* RbBe3O2N (Amm2): r2SCAN+rVV10 density 2.54 g/cm³, energy above competing phases 91 meV/atom, cohesive energy 5.24 eV/atom
* ZrB2 (Pm-3m): DFT (r2SCAN) magnetic moment 0.00 μB per atom
* AlF6Li2Na (P42/n): a fit to the RPA's screening (on r2SCAN's bands) inverse range of the screening 1.48 Å⁻¹
* tetragonal Br5CsPb2: hybrid DFT (HSE06) computed band gap 3.87 eV; vs lab value: optical gap = 3.54 eV (tetragonal layered, powder, solid-state electronic absorption)
* KAlF4 (P4/mbm): DFT (r2SCAN) density 3.03 g/cm³, energy above competing phases -4 meV/atom, cohesive energy 4.97 eV/atom
* CsS3Ta (Pna21): hybrid DFT (HSE06) computed least direct gap 1.15 eV
* stangersite (GeS3Sn): DFT-PBE density 3.37 g/cm³, energy above competing phases -8 meV/atom, cohesive energy 3.61 eV/atom; vs lab value: density = 3.879 g/cm³ (monoclinic, calculated from X-ray cell)
* Br2CaClCs (Cmcm): DFT-PBE density 3.40 g/cm³, energy above competing phases 15 meV/atom, cohesive energy 3.46 eV/atom